Computed values

MoO₈V₂ (C2/m, #12) | SCAN+rVV10 (remark: doubtful: it includes the strain energy of another functional's geometry) | ΔHf: -2.35 eV/atom
AlBNP (C2/m, #12) | DFT (r2SCAN) | me*: 0.57 m_0
AsFe₃W₂ (P6₃/mmc, #194) | DFT (r2SCAN) (remark: doubtful) | ΔHf: 0.06 eV/atom
PbPd₂ (P6₃/mmc, #194) | HSEsol | calculated band gap: 0.00 eV
Ba4SrPbN2Bi2 (Cmmm) | hybrid DFT (HSE06) | average volume per atom: 31.8 Å3/atom
Mn₃Ni₄Pt₄ (Immm, #71), -1.5% isotropic strain within the (001) plane | DFT (r2SCAN) (remark: not the ground state) | net spin moment: 1.36 Bohr magnetons per atom
Cu₂ZnSnS₄ (CZTS) (Ama2, #40) | MS-B86bl (remark: doubtful: it includes the strain energy of another functional's geometry) | energy relative to the ordered I4̄ structure: 81.83 meV per atom
C₆H₆N₂O₅ (P2₁/c, #14), at p = 4 GPa | r2SCAN+D3(BJ) | average volume per atom: 8.3 Å3/atom [experiment: C6H6N2O5 (P21/c) at ambient pressure: volume 10.14 Å³/atom (150 K, diffraction)]
As₂La₂Pd (P6₃/mmc, #194), at p = 1.5 GPa | PET-OMAD-S (machine-learned potential) | average volume per atom: 24.0 Å3/atom
BaPd2Sb2 (C2/m), at 3 GPa | SOGGA | electronic density of states near the Fermi level (within about 0.2 eV): 0.433 states/eV per atom
SeSn₃Te₂ (Immm, #71) | DFT (r2SCAN) | ΔHf: -0.30 eV/atom
Br₂GeI (C2/m, #12), at p = 1 GPa | DD-r2SCANH | calculated smallest direct gap: 4.229 eV
CaBi2O6 (P-31m), +1% biaxial strain in the (10-10) plane, other dimensions held | mBJ | calculated band gap: 2.55 eV
PdAu5Ni4 (Cmmm) | DFT (PBEsol) | average volume per atom: 14.1 Å3/atom
Nb₂O₅ (niobium pentoxide) (P1̄, #2) | DFT (LDA) | calculated band gap: 2.70 eV [experiment: Nb2O5 (orthorhombic, Pbam): band gap 3.5 eV]
Ni₂PdPtSi₄ (P1, #1), P1 ordering, 67% unlike pairs | hybrid DFT (HSE06) (remark: doubtful: it includes the strain energy of another functional's geometry) | ΔHf: -0.62 eV/atom
CoCuPtTi (Pmmm, #47) | DFT (PBEsol) | density: 11.95 g/cm^3 | mean nearest-neighbour (NN) spacing: 2.554 Å | a: 3.507 Å | unit-cell parameter b: 3.714 Å | c-axis lattice parameter: 3.898 Å | average of the 12 shortest interatomic distances from the Pt site: 2.623 Å
Sr2CN2H2 (P-3m1) | B1WC | calculated smallest direct gap: 4.714 eV
Al₂Ir₂MnZnZr₂ (Fmm2, #42) | DFT (PBEsol) | average volume per atom: 15.2 Å3/atom
C₂GaW₃ (P6₃/mmc, #194), lattice fixed to that of Ta₃GaC₂ | DFT (LDA) | electronic density of states near the Fermi level (within about 0.4 eV): 0.634 states/eV per atom
SbSnTi₄ (P6̄m2, #187) | mBEEF | ΔHf: -0.43 eV/atom
Bi₂Mn₃O₂Sr₂ (I4/mmm, #139), FM | SOGGA11 | net spin moment: 0.93 Bohr magnetons per atom
Pd₂Y (Fd3̄m, #227) | hybrid DFT (HSE06) | average volume per atom: 18.7 Å3/atom
CrSi (chromium monosilicide) (P2₁2₁2₁, #19) | DFT (r2SCAN) | ΔHf: -0.10 eV/atom [experiment: CrSi (P213): formation enthalpy -15 kcal/mol (298 K)]
Cs₃NaS₄ (Immm, #71) | hybrid DFT (HSE06) | density: 3.232 g/cm^3 | mean nearest-neighbour (NN) spacing: 2.729 Å | a: 5.375 Å | unit-cell parameter b: 5.744 Å | c-axis lattice parameter: 18.30 Å | average of the 2 shortest interatomic distances from the S site: 2.464 Å
Ag₄Au₅ (I4/mmm, #139) | OFR2 | electronic density of states near the Fermi level (within about 0.2 eV): 0.272 states/eV per atom
CoCu₄Hf (F4̄3m, #216) | DFT (PBEsol) | average volume per atom: 12.6 Å3/atom
zincblende SiSn, +1.5% isotropic strain within the (111) plane | hybrid DFT (HSE06) | average volume per atom: 27.7 Å3/atom
CuO₆SeSr₂ (I4/m, #87), lattice fixed to that of Sr₂CuTeO₆ | DFT (PBEsol) | net spin moment: 0.10 Bohr magnetons per atom
CF₃I₃Si (C2/m, #12), at p = 3 GPa | DFT (LDA) | me*: 0.93 m_0
AlAs₃BGa (Cm, #8) | r2SCAN+D3(BJ) (remark: doubtful: it includes the strain energy of another functional's geometry) | ΔHf: -0.26 eV/atom
Ba2LaBiO6 (C2/m) | mBJ | calculated band gap: 2.83 eV [experiment: optical gap 1.77 eV (monoclinic double perovskite, powder, diffuse reflectance)]